rock-salt SnTe (Fm-3m), +2% biaxial strain in the (111) plane by PBEsol+SOC => average volume per atom 31.6 Å3/atom; vs experimental value: unstrained SnTe (Fm-3m): volume = 31.55 Å³/atom (diffraction)
Al2Ga3In3P8 (R3m) by PET-OMAD-S (machine-learned potential) => average volume per atom 22.1 Å3/atom
ordered SrSe0.5Te0.5 (R3m) by r²SCAN => average volume per atom 34.5 Å3/atom
AgLaN (P4/nmm) by HISS => average volume per atom 18.8 Å3/atom